Task: estimate the PBEsol+DMFT at 600 K result for tetragonal MnB2O4 in I422, no. 97 (double counting: following, kelvin: 600).
Answer: magnetic-ion character at the poorer band edge in DMFT, set to 0 if gapless or if a wide band determines the gap 0.0 % and average long-lived magnetic moment of the Mn atoms from DMFT 4.9 μB

Task: estimate the HSE06+D3 result for tetragonal TlPH4I4 in I41/a, no. 88.
Answer: calculated bandgap energy 2.1 eV

Q: What does r2SCANh give for monoclinic Ba2Cu2ThS5 in C2/m, no. 12?
A: The atomic volume is 24 Å³/atom.
Experimentally, it has a volume of 23.49 Å³/atom (100 K, diffraction).

Q: What does r2SCAN meta-GGA give for triclinic RbFe3O5 in P-1, no. 2?
A: The atomic volume is 12 Å³/atom.

Q: What does DFT (PBE) give for trigonal bismuth vanadium tetraoxide in P3121, no. 152?
A: The net magnetic moment μ is 0.0 μB per atom.

Task: estimate the r2SCAN meta-GGA result for TaGe2 in I4/mmm.
Answer: modulus of elasticity in shear 134 GPa and Young's modulus 315 GPa

Task: estimate the r2SCAN meta-GGA result for orthorhombic Y4Rh4Si7 in Imm2, no. 44.
Answer: formation energy per atom -1.0 eV/atom

Task: estimate the DFT (PBE) result for Ba3Er4O9 in R3.
Answer: formation energy per atom -3.2 eV/atom

Task: estimate the r2SCAN+rVV10 result for hexagonal Na6MnSe4 in P63mc, no. 186.
Answer: volumetric mass density 3.15 g cm⁻³, energy relative to the most stable decomposition products -1 meV atom⁻¹ and E_coh 3.13 eV/atom

Task: estimate the r2SCAN meta-GGA result for rhombohedral strontium ferrate(IV) in R-3m, no. 166.
Answer: formation energy per atom -2.2 eV/atom

Task: estimate the r2SCAN meta-GGA result for NdZn2Si2 in I4/mmm.
Answer: atomic volume 18 Å³/atom

Task: estimate the DFT-LDA result for orthorhombic La2AlGe2 in Cmcm, no. 63.
Answer: atomic volume 24 Å³/atom

Q: What does r2SCAN+D4 give for triclinic CHONS in P-1, no. 2?
A: The volumetric mass density is 1.94 g cm⁻³ and the energy relative to the most stable decomposition products is 386 meV atom⁻¹.

Q: What does r2SCAN meta-GGA give for Ba2CoRuO6 in I4/mmm?
A: The atomic volume is 13 Å³/atom.

Task: estimate the r2SCAN+rVV10 result for Cs2CuO2 in Immm.
Answer: formation energy per atom -1.0 eV/atom

Task: estimate the r2SCAN+U fit to orders, mean field result for MnPt3O6 in Cmmm (transition: Néel).
Answer: Néel temperature in the mean-field approximation from a fit to the energies of magnetic configurations 46 K

Task: estimate the r2SCAN meta-GGA result for monoclinic NaLu5C2O4 in C2/m, no. 12.
Answer: volumetric mass density 10.01 g cm⁻³, energy relative to the most stable decomposition products 42 meV atom⁻¹ and E_coh 6.45 eV/atom

Q: What does DFT (PBE) give for rhombohedral CsKSrSn4 in R3m, no. 160?
A: The net magnetic moment μ is 0.0 μB per atom.

Q: What does HSE06 hybrid DFT give for hexagonal tungstia in P6mm, no. 183?
A: The calculated direct gap E_g^dir is 3.74 eV and the volumetric mass density is 6.77 g cm⁻³.
When WO3 (P21/c) is measured, the smallest direct gap is 3.5 eV (direct optical gap, photoelectrochemical). When WO3 (monoclinic, P21/c) is measured, the density is 7.2 g/cm³.

Q: What does DFT (PBE) give for rhombohedral Zr2Mn3Sn in R-3m, no. 166?
A: The atomic volume is 17 Å³/atom.

Q: What does DFT (PBE) give for trigonal FeCoSi in P-3m1, no. 164?
A: The net magnetic moment μ is 1.0 μB per atom.

Task: estimate the r2SCAN meta-GGA result for monoclinic IrAlSi in P21/m, no. 11.
Answer: atomic volume 17 Å³/atom

Q: What does r2SCAN meta-GGA give for orthorhombic CaGe in Cmcm, no. 63?
A: The atomic volume is 25 Å³/atom.

Q: What does r2SCAN meta-GGA give for NaB3O5 in Cc?
A: The volumetric mass density is 2.32 g cm⁻³ and the E_coh is 6.27 eV/atom.
In experiments on (Na2O)0.25(B2O3)0.75 (alloy, amorphous), the density is 2.266 g/cm³ (annealed glass, batch composition, Archimedes in kerosene).

Q: What does HSE06, with the vacuum from r2SCAN+rVV10 give for the (0001) surface plane of ilmenite-type sodium metabismuthate (against: water)?
A: The ionization energy I from DFT-HSE06 is 6.86 eV and the HSE06 electron affinity is 4.18 eV.

Q: What does r2SCAN+rVV10 give for tetragonal SrZnNF in P4/nmm, no. 129?
A: The net magnetic moment μ is 0.0 μB per atom.

Task: estimate the DFT (PBE) result for hexagonal URuSb in P-62m, no. 189.
Answer: volumetric mass density 12.22 g cm⁻³, energy relative to the most stable decomposition products -9 meV atom⁻¹, E_coh 5.54 eV/atom and total density of states (TDOS) at E_F 1.58 per eV per atom

Q: What does HSE06 hybrid DFT give for tetragonal NaCuTe in P4/nmm, no. 129?
A: The calculated direct gap E_g^dir is 1.68 eV.

Task: estimate the HSE06 hybrid DFT result for hexagonal Ba2YbI6 in P-62m, no. 189.
Answer: calculated bandgap energy 2.5 eV

Task: estimate the r2SCAN+U result for tetragonal CrRh2O4 in I41/amd, no. 141.
Answer: atomic volume 11 Å³/atom

Task: estimate the DFT (PBE) result for SmPd2Al3 in P6/mmm.
Answer: atomic volume 18 Å³/atom
Experiment gives SmPd2Al3 (P6/mmm) a volume of 17.76 Å³/atom (diffraction).

Task: estimate the r2SCAN+rVV10 result for CoFeO(PO4) in C2/c.
Answer: volumetric mass density 4.32 g cm⁻³, energy relative to the most stable decomposition products 11 meV atom⁻¹ and E_coh 5.41 eV/atom